[DFT-PBEsol] MoCrGe2S2 (space group P2/m) (remark: not the ground state): DOS near E_F (about ±0.2 eV) = 0.604 states/eV per atom, spin polarisation of the electronic states near the Fermi level = 15.05 %, maximum atom-resolved spin moment = 0.916 μB
[B3LYP] tetragonal CaCl2: calculated smallest valence-to-conduction band gap at the same k-point = 7.205 eV; vs lab value: CaCl2 (Pnnm): band gap 10.5 eV (single crystal, XPS and quantum yield)
[optB88-vdW] 3R-TaS2, relaxed from R3m polymorph 1 (remark: doubtful: it includes the strain energy of another functional's geometry): E − E_2H = 0.30 meV/atom
[rev-vdW-DF2] TiSSe (space group R3m) (remark: doubtful: the gap is so narrow that the bands may be crossed or inverted): calculated smallest valence-to-conduction band gap at the same k-point = 0.716 eV
[DFT (LDA)] CdSnO2 (space group P4/nmm), at 2 GPa: calculated smallest valence-to-conduction band gap at the same k-point = 1.370 eV
[WC] monoclinic TiMo3N4 (space group P2/m, No. 10): formation enthalpy = -1.13 eV atom⁻¹
[DFT-PBE] orthorhombic Ti2N2O (space group Cmc21, No. 36), keeping the Ge2N2O lattice: hole eff. mass (directional harmonic avg.) = 2.596 mₑ
[DFT (LDA)] trigonal Te, at a pressure of 1.5 GPa (remark: without LO-TO splitting): highest phonon wavenumber at q = 0 (without LO–TO splitting) = 126 cm⁻¹; vs lab value: Te (P3221) at ambient pressure: highest zone-centre phonon 141 cm⁻¹ (Raman at room temperature)
[MACE-MPA-0 (machine-learned potential)] trigonal TiO2 (space group P3121, No. 152): lowest zone-centre optic mode frequency (negative when imaginary) = 74.67 cm⁻¹
[DFT-PBE] orthorhombic In2O3 (space group Fdd2, No. 43): calculated smallest valence-to-conduction band gap at the same k-point = 0.618 eV; vs lab value: In2O3 (Ia-3): band gap 2.6 eV
[DFT (r2SCAN)] tetragonal K3MnCu2F9 (space group P4/mmm, No. 123): maximum atom-resolved spin moment = 4.440 μB
[DFT-PBE] monoclinic TaNbTe5 (space group Pm, No. 6): volume per atom = 36.2 Å³ per atom